Simulation summary

crystal & symmetry & theory & SOC-corrected r2SCAN band gap [eV] & expt. \\
\hline
C13H16N6O & P-1 & r2SCAN + SOC & 3.36 & - \\
Ca2MgP2 & Cmc21 & r2SCAN + SOC & 1.74 & - \\
Rb$_{3}$Th$_{2}$NpN$_{6}$ & C2/m & r2SCAN + SOC & 0.66 & - \\
MgZnF$_{4}$ & Pnc2 & r2SCAN + SOC & 5.51 & - \\
RaAg$_{2}$SnS$_{4}$ & I222 & r2SCAN + SOC & 0.87 & - \\
NaAu(IO3)4 & P21/c & r2SCAN + SOC & 2.47 & NaAu(IO3)4 (P1): band gap = 2.6 eV \\
K$_{4}$Ca(CN$_{2}$)$_{3}$ & Im$\bar{3}$m & r2SCAN + SOC & 3.99 & - \\
LaMgAl$_{11}$O$_{19}$ & P6$_{3}$mc & r2SCAN + SOC & 4.92 & - \\
Y$_{3}$PS$_{6}$ & Cmc2$_{1}$ & r2SCAN + SOC & 1.88 & - \\
C7H4IN & P21/c & r2SCAN + SOC & 3.14 & - \\
K$_{3}$PO$_{3}$Se & P2$_{1}$/m & r2SCAN + SOC & 3.89 & - \\
ScNbPd$_{2}$Sn$_{2}$ & Pmn2$_{1}$ & r2SCAN + SOC & 0.40 & - \\